First-principles data

HfCo₂P₂ (I4/mmm) by LDA (VWN) → magnetic moment 0.12 μ_B/atom
NaSnF2I (P21/m) by LDA → m_e* 0.72 m0
TiRhCoGa (F4̄3m) by PET-OMat-S (machine-learned potential) → Debye temperature from elastic wave velocities 365.4 K
Cs₂NiH₅ (P4/mmm) by r2SCAN+rVV10 → D(E) averaged from about 0.4 eV below to about 0.4 eV above E_F 0.112 states/eV per atom
Mn4Pt2ZnCu (C222) by PBEsol → volume per atom 13.0 A^3/atom
B20 CoGe (P213), -3.6% biaxial strain in the (001) plane by sX-LDA → calculated bandgap 0.00 eV; vs observed: unstrained CoGe (P213): band gap = 0 eV (metallic, no gap)
V₃Cr₃Sb₂ (R32), lattice parameters set to V₃Mo₃Sb₂ values by MGGAC (remark: doubtful) → magnetic moment 0.39 μ_B/atom
Rb₃CrH₆ (Fm3̄m) by N12 → min. optical phonon freq. at Γ (imag. as negative) 62.53 cm⁻¹
Cs₂AgCuBr₆ (I4/mmm), ε_biax = +2% in the (001) plane by vdW-DF-cx → total energy per atom referenced to zero strain 4.745 meV/atom, average in-plane normal stress (+ tensile, − compressive) 1.209 GPa
CrB-type vanadium monoboride, -2.25% [100] uniaxial strain by LDA → calculated bandgap 0.00 eV; vs observed: unstrained VB (Cmcm): band gap = 0 eV (metallic, no gap)
niobium trisulphide-I (P1̄), ε_biax = -1.6% in the (001) plane by HSE06+D3 → calculated min. direct gap 1.529 eV, total energy per atom referenced to zero strain 5.735 meV/atom, average in-plane normal stress (+ tensile, − compressive) -3.111 GPa; vs observed: unstrained NbS3 (type II, P21/m): band gap = 0.38 eV (Peierls (CDW) gap 2Δ, below the Peierls transition, resistivity)
In3HfRh8 (P3m1) by HSE06 → formation energy per atom -0.38 eV atom⁻¹
LuScSi (I4/mmm), -1% biaxial strain in the (001) plane by LAK → D(E) averaged from about 0.2 eV below to about 0.2 eV above E_F 0.939 states/eV per atom
C28H14F2N4 (P-1) by rVV10 → formation energy per atom -0.08 eV atom⁻¹
KInBa₂Br₆ (R3) by r²SCAN → volume per atom 42.6 A^3/atom
Ba₂Mg₂Sb₃ (C2/m), +0.5% [001] uniaxial strain by r²SCAN → volume per atom 34.7 A^3/atom